Calculated properties

Within SevenNet-0 (machine-learned potential), NbSi6C7 (space group R3m) is found to have a lowest ω_opt(Γ) (< 0 if imaginary) of 74.18 cm^-1.

monoclinic SnPtS4 (space group P2/m) was studied in DFT-LDA, where its calculated smallest direct gap equals 0.966 eV.

Ca2MnP2O9 (space group C2/c) was studied in PBE+U, where its E_form equals -2.88 eV atom⁻¹.

rhombohedral Mg3ZnO4 (space group R3m) ((0001) biaxial strain, ε_∥ = +2%, ε_⊥ = 0) was studied in MACE-MPA-0 (machine-learned potential), where its elastic strain energy equals 8.881 meV atom⁻¹ and its average of the two in-plane principal stresses (tension taken as positive) equals 6.915 GPa.

tetragonal ScAg2 (space group I4/mmm) was studied in DFT-LDA, where its E_form equals -0.37 eV atom⁻¹.

Experimentally, SiC (R3m) has a volume of 10.33 Å³/atom (diffraction). Within CHGNet 0.3.0 (machine-learned potential), 4H-SiC is found to have a volume of 10.5 Å³/atom.

Within DFT (PBE), ScAlN2 (space group P4/mmm) is found to have a calculated smallest direct gap of 0.653 eV.

As measured, K (Im-3m) has a C44 of 1.88 GPa (bcc, single crystal, 295 K, adiabatic) and a Poisson's ratio of 0.35 (bcc, polycrystal, derived from measured elastic moduli). bcc K was studied in DFT (PBE), where its single-crystal elastic constant C44 equals 2.75 GPa and its Poisson's ratio ν_H in the Hill approximation equals 0.347.

rhombohedral CoAlO3 (space group R-3) (at 6 gigapascals) was studied in DFT (PBEsol) (remark: without LO-TO splitting), where its highest-frequency Γ mode without LO–TO splitting equals 746 cm^-1.

In the lab, NaOH (P21/m) shows a volume of 10.98 Å³/atom (diffraction). Within DFT (PBE), alpha-NaOH is found to have a volume of 11.2 Å³/atom.

tetragonal LaNi2As2 (space group P4/nmm) was studied in DFT (PBE), where its density of states N(E) averaged over approximately E_F ± 0.2 eV equals 0.439 states/eV per atom.

trigonal CrSeTe (space group P3m1) (applied [0001]–[11-20] shear of +2.25%) was studied in DFT (PBEsol), where its density of states N(E) averaged over approximately E_F ± 0.2 eV equals 0.521 states/eV per atom, its mean Fermi speed equals 4.366 10⁵ m/s, its electron spin polarization in an energy window around E_F equals 55.22 % and its maximum site-projected spin moment equals 2.460 μ_B.

Within DFT (PBEsol), orthorhombic ZnTe (space group Cmcm) (in the MnTe lattice) (remark: doubtful) is found to have a density of states N(E) averaged over approximately E_F ± 0.4 eV of 0.247 states/eV per atom.

rhombohedral Ge2Pb3C3Sn2 (space group R3m) was studied in r2SCAN meta-GGA (remark: doubtful: it includes the strain energy of another functional's geometry), where its E_form equals 0.94 eV atom⁻¹.

orthorhombic GeScInTe4 (space group Cmme) was studied in PET-MAD-S 1.6 (machine-learned potential), where its Hill-averaged shear modulus G_H equals 22.02 GPa, its E_Hill equals 56.06 GPa, its max. Γ phonon freq. (computed cell) equals 230.6 cm^-1 and its energy relative to the ordered I-4m2 structure equals -2.883 meV atom⁻¹.

rhombohedral Ga2TeS (space group R-3m) was studied in DFT (PBE), where its density of states N(E) averaged over approximately E_F ± 0.2 eV equals 0.459 states/eV per atom and its mean Fermi speed equals 7.954 10⁵ m/s.